crystal & space group & case & method & remark & result & lab value \\
\hline
AuCuSn$_2$ & P$\bar{3}$m1 & (10$\bar{1}$0) slab, slab thickness = 14.9 Å & WC & - & D(E) averaged from about 0.2 eV below to about 0.2 eV above E$_F$ 0.417 states/eV per atom & - \\
NbWMo & - & slab model of the (010) surface, ~9 Å thick, indexed on the ordered crystal's axes & DFT (PBEsol) & - & D(E) averaged from about 0.2 eV below to about 0.2 eV above E$_F$ 0.859 states/eV per atom & - \\
MnNbSi$_2$ & P2$_1$ & (001) slab, slab thickness = 14.3 Å & DFT (PBEsol) & - & D(E) averaged from about 0.2 eV below to about 0.2 eV above E$_F$ 0.641 states/eV per atom; spin polarization around the Fermi energy -1.52 %; largest atomic spin magnetic moment 0.711 μB & - \\
TiNbCu4 & Amm2 & (110) surface, 7.7 Å film & r2SCAN meta-GGA & - & D(E) averaged from about 0.2 eV below to about 0.2 eV above E$_F$ 0.674 states/eV per atom & - \\
HfNbAl$_6$ & C2/m & (010) slab, slab thickness = 7.8 Å & DFT (PBE) & - & D(E) averaged from about 0.2 eV below to about 0.2 eV above E$_F$ 0.595 states/eV per atom & - \\
Ge & P6$_3$/mmc & (0001) slab, slab thickness = 12.4 Å & LDA (VWN) & - & D(E) averaged from about 0.2 eV below to about 0.2 eV above E$_F$ 0.467 states/eV per atom & - \\
Fe$_2$CoNi & P4/mmm & - & WC & - & D(E) averaged from about 0.2 eV below to about 0.2 eV above E$_F$ 1.411 states/eV per atom; mean Fermi speed 2.363 10⁵ m/s; spin polarization around the Fermi energy 39.85 %; largest atomic spin magnetic moment 1.953 μB & - \\
rock-salt CrN & Fm-3m & - & RPBE & not the ground state & D(E) averaged from about 0.2 eV below to about 0.2 eV above E$_F$ 1.142 states/eV per atom; mean Fermi speed 2.280 10⁵ m/s; spin polarization around the Fermi energy 70.63 %; largest atomic spin magnetic moment 2.312 μB & ordered moment 2.4 μB (for Cr, in the orthorhombic phase below the Néel point, by neutron diffraction) \\
Ta$_2$NbGe$_6$ & C222 & (001) slab, slab thickness = 13.6 Å & DFT (PBEsol) & - & D(E) averaged from about 0.2 eV below to about 0.2 eV above E$_F$ 0.650 states/eV per atom & - \\
Ta$_2$CSe & P$\bar{6}$m2 & (11$\bar{2}$0) slab, slab thickness = 7.9 Å & DFT (PBE) & - & D(E) averaged from about 0.2 eV below to about 0.2 eV above E$_F$ 0.455 states/eV per atom & - \\
MgAl & R$\bar{3}$m & (10$\bar{1}$0) slab, slab thickness = 6.2 Å & DFT (PBE) & doubtful & D(E) averaged from about 0.2 eV below to about 0.2 eV above E$_F$ 0.459 states/eV per atom & - \\
CuZnS2 & P3m1 & (11-20) surface, 3.7 Å film & DFT (PBE) & - & D(E) averaged from about 0.2 eV below to about 0.2 eV above E$_F$ 0.758 states/eV per atom & - \\